Q: What does G0W0@HSE06 give for Ca$_5$(BO$_3$)$_3$F in Cm (using the r²SCAN-relaxed structure)?
A: The computed E$_g$ is 7.79 eV.

Measurements on Ag2CrO4 (Pnma) find a band gap of 1.8 eV (295 K, optical absorption edge).
Q: What does B3LYP give for Ag2CrO4 in Pnma (on the r2SCAN structure)?
A: The computed E$_g$ is 2.80 eV.

Task: estimate the DD-r2SCANH with spin-orbit coupling result for BaHgS$_2$ in Pmc2$_1$ (geometry from r2SCAN plus rVV10 nonlocal correlation).
Answer: computed E$_g$ 2.28 eV

Experimentally, PtSe2 (1T, P-3m1) has a band gap of 0.62 eV (film, bilayer, scanning tunneling spectroscopy).
Q: What does HSE06 with spin-orbit coupling give for PtSe$_2$ (platinum diselenide) in P$\bar{3}$m1 (geometry from r2SCAN plus rVV10 nonlocal correlation)?
A: The computed E$_g$ is 0.00 eV.

Experimentally, SrTa2O6 (Pnma) has a band gap of 4.4 eV (powder, diffuse-reflection absorption spectroscopy).
Task: estimate the r2SCANh result for α-strontium metatantalate.
Answer: computed E$_g$ 4.68 eV

Experimentally, Dy2S3 (Pnma) has a band gap of 1.77 eV (orthorhombic).
Task: estimate the LC-ωPBE result for α-dysprosium(III) sulfide (using the r²SCAN-relaxed structure) (remark: 4f levels left out).
Answer: computed E$_g$ 6.11 eV

In the lab, ZnCo2O4 (Fd-3m) shows an optical gap of 2.26 eV (film, optical transmission).
Q: What does HSE06 with spin-orbit coupling give for ZnCo2O4 in Fd-3m (on the r2SCAN+U structure)?
A: The computed E$_g$ is 3.99 eV.

Q: What does QSGW give for spinel CdIn2O4 in Fd-3m (on the r2SCAN structure)?
A: The computed E$_g$ is 4.12 eV.

Q: What does optB88-vdW give for ZnSeO3 in Pbca?
A: The computed E$_g$ is 4.00 eV.

Experiment gives RuAs2 (Pnnm) a band gap of 0.69 eV (powder, temperature-dependent resistivity).
Task: estimate the DD-RSH-CAM with spin-orbit coupling result for marcasite-type ruthenium diarsenide (using the r²SCAN-relaxed structure).
Answer: computed E$_g$ 0.77 eV

Task: estimate the RPBE result for zircon-type holmium orthophosphate (remark: 4f levels left out).
Answer: computed E$_g$ 5.85 eV

Experiment gives Na2ZnGe2S6 (Cc) a band gap of 3.25 eV.
Q: What does r²SCAN give for Na2ZnGe2S6 in Cc?
A: The computed E$_g$ is 2.74 eV.